Calculated properties

Formula; Symmetry; System; Method; Remark; Maximum atom-resolved spin moment [Bohr magnetons]; Strain energy per atom [meV per atom]; σ_uniaxial (tensile > 0) [GPa]; lab value
WMn3O6; R-3; -1.5% uniaxial deformation along [11-20]; DFT (r2SCAN); not the ground state; 4.493; 1.165; -1.988; unstrained WMn3O6 (Ni3TeO6-type, R3): ordered moment = 4.2 μB (for Mn, 5 K, neutron powder diffraction)